| Crystal | Space group | Method | Volume [Å³/atom] | experiment |
|---|---|---|---|---|
| orthorhombic HfZn | Cmcm | PBEsol | 17.7 | - |
| hexagonal La2NS | P6_3/mmc | r2SCAN | 22.1 | - |
| monoclinic GaAl3N4 | Cm | r2SCAN+rVV10 | 10.6 | - |
| orthorhombic LiBa2ScSi2 | Ibam | r2SCAN+rVV10 | 28.4 | - |
| orthorhombic CsSnBr3 (cesium tin bromide) | Pnma | r2SCAN+rVV10 | 35.6 | - |
| tetragonal KW2O4F5 | I-42m | HSE06+D3 | 15.2 | - |
| rhombohedral AgNbO3 (silver niobate) | R-3 | r2SCAN | 13.5 | AgNbO3 (Pbcm): volume 12.15 Å³/atom (292 K, diffraction) |
| orthorhombic CaCuGa | Pnma | PBEsol | 18.8 | - |
| triclinic NiSe6I2 | P-1 | r2SCAN+rVV10 | 27.7 | - |
| monoclinic Li31MnO8SeCl15 | P2 | r2SCAN | 13.5 | - |
| Ti6CuHgC3Bi | R3m | r2SCAN | 14.5 | - |
| rhombohedral Co4Si3B | R3 | r2SCAN | 10.0 | - |